DFT results

NiCuIn in I4mm by BLYP => volume 15.6 Å³/atom
antifluorite disodium selenide in Fm$\bar{3}$m, +1% biaxial strain in the (001) plane by GW (G0W0 from PBE) => calculated E$_{gap}$ 3.62 eV
MgTiSe$_{3}$ in R$\bar{3}$ by r²SCAN0 => calculated E$_{gap}$ 1.93 eV
Li$_{2}$CN$_{2}$ (dilithium cyanamide) in I4/mmm, at 9 GPa by rSCAN => hole effective mass (harmonic mean over directions) 1.019 m_e
hexagonal lanthanum sesquioxide by HSE06@PBE => calculated E$_{gap}$ 5.69 eV; vs experimental value: band gap 5.7 eV
alpha-molybdenum diboride in P6/mmm, at 15 GPa by PET-OMAD-S (machine-learned potential) => second-order elastic constant C$_{44}$ 201.0 GPa, Poisson's ratio (Voigt–Reuss–Hill average) 0.243, longitudinal wave velocity of the polycrystalline aggregate 8.784 km/s, S-wave velocity of the polycrystalline material 5.121 km/s, Debye temperature from elastic constants 839.6 K; vs experimental value: MoB2 (phase not stated) at ambient pressure: Debye temperature 534 K (calorimetric, low temperature, acoustic modes only convention, low-temperature heat capacity)
Mg$_{3}$Sb$_{2}$ (trimagnesium diantimonide) in P$\bar{3}$m1, at 1 GPa by GW (G0W0 from PBE) => calculated E$_{gap}$ 0.53 eV; vs experimental value: Mg3Sb2 (hexagonal, P-3m1) at ambient pressure: band gap 0.82 eV
alpha-quartz SiO2 in P3221 by PET-OMat-S (machine-learned potential) => volume 13.3 Å³/atom; vs experimental value: volume 12.58 Å³/atom (298 K, diffraction)
GaAs (gallium monoarsenide), +3% biaxial strain in the (001) plane by PBEsol on HSE06 bands + SOC => one-third of the trace of the electron mobility tensor at 300 K 11420 cm²/Vs, mean electron mobility in the plane of strain at 300 K 10850 cm²/Vs, electron drift mobility at 300 K, perpendicular to the strain plane 12570 cm²/Vs, 300 K hole mobility μ$_{p}$, avg. over crystal directions 1283 cm²/Vs, μ$_{p}$ (∥ strained plane, avg., 300 K) 796.2 cm²/Vs, mobility of holes along the normal to the strained plane at T = 300 K 2256 cm²/Vs; vs experimental value: unstrained GaAs (F-43m): hole mobility 400 cm²/(V s) (low field); unstrained GaAs (ZnS type, F-43m): electron mobility 8500 cm²/(V s)
B2 ruthenium monoaluminide by DFT (PBEsol) => volume 13.2 Å³/atom; vs experimental value: volume 13.39 Å³/atom (diffraction)
AlBNAs in R3m by PBEsol+D3 => enthalpy of formation -0.62 eV atom⁻¹
MgCdS2 in P-4m2, +1% biaxial strain in the (001) plane by PBEsol+D3 => ΔE vs. the undeformed cell 0.615 meV atom⁻¹, mean in-plane stress σ$_{∥}$ (positive = tensile) 0.436 GPa
Sc$_{4}$Sb$_{3}$P in Pm$\bar{3}$m by PET-OMAD-S (machine-learned potential) => S-wave velocity of the polycrystalline material 2.747 km/s, Debye temperature from elastic constants 320.3 K
CaNi$_{2}$Si$_{2}$ in I4/mmm by DFT (PBE) => density of states within about 0.2 eV of the Fermi energy 0.600 states/eV per atom
geikielite (magnesium titanium trioxide) in R$\bar{3}$ by DFT (PBEsol) => enthalpy of formation -3.08 eV atom⁻¹; vs experimental value: formation enthalpy -1576.2 kJ/mol
α-Zr$_{2}$N$_{2}$S, +1.5% biaxial strain in the (0001) plane by PBEsol on HSE06 bands + SOC => one-third of the trace of the electron mobility tensor at 300 K 185.9 cm²/Vs, mean electron mobility in the plane of strain at 300 K 219.9 cm²/Vs, electron drift mobility at 300 K, perpendicular to the strain plane 117.9 cm²/Vs, 300 K hole mobility μ$_{p}$, avg. over crystal directions 185.8 cm²/Vs, μ$_{p}$ (∥ strained plane, avg., 300 K) 172.9 cm²/Vs, mobility of holes along the normal to the strained plane at T = 300 K 211.5 cm²/Vs
Al$_{2}$AsSb in P$\bar{4}$m2, -1% biaxial strain in the (001) plane by PET-OMat-S (machine-learned potential) => ΔE vs. the undeformed cell 1.508 meV atom⁻¹, mean in-plane stress σ$_{∥}$ (positive = tensile) -0.906 GPa
Nb2InC MAX phase in P63/mmc by DFT (r2SCAN) => electron-phonon resistivity at 300 K 24.2 μΩ-cm
SrMg$_{2}$N$_{2}$ in P$\bar{3}$m1 by DFT (PBEsol) => lowest optical phonon frequency at Γ (imaginary shown as negative) 136.5 cm^-1, Tr(κ$_{L}$)/3 at 300 K 9.656 W/m-K, lattice thermal conductivity perpendicular to the c axis at 300 K 10.90 W/m-K, κ$_{L}$ along the c axis at 300 K 7.158 W/m-K, average κ$_{L}$ at 300 K (isotopically pure) 9.800 W/m-K
TiAgCuAl in P4mm by DFT (PBE) => volume 15.4 Å³/atom
Cu (copper), +2% uniaxial strain along [111] by LDA (VWN) => density of states within about 0.2 eV of the Fermi energy 0.296 states/eV per atom, average Fermi velocity 10.97 10⁵ m/s, orientationally averaged unscreened plasma frequency 9.086 eV, ab-plane unscreened plasma frequency 9.099 eV, Drude plasma frequency for light polarized along c 9.060 eV, orientation-averaged ρλ product 6.569 10⁻¹⁶ Ω m²; vs experimental value: unstrained Cu (Fm-3m): plasma energy 8.8 eV (Drude fit to optical data), plasma energy 8.7 eV (Drude fit with constant interband permittivity), plasma energy 9.3 eV (optical constants)
Au in Fm-3m by SCAN => volume 17.1 Å³/atom; vs experimental value: volume 16.96 Å³/atom (diffraction)
TiMoCu$_{2}$ in P$\bar{6}$m2 by DFT (r2SCAN) => enthalpy of formation 0.27 eV atom⁻¹
CaCN$_{2}$ (calcium carbodiimide) in R$\bar{3}$m, -0.75% biaxial strain in the (0001) plane by WC => ΔE vs. the undeformed cell 0.555 meV atom⁻¹, mean in-plane stress σ$_{∥}$ (positive = tensile) -0.842 GPa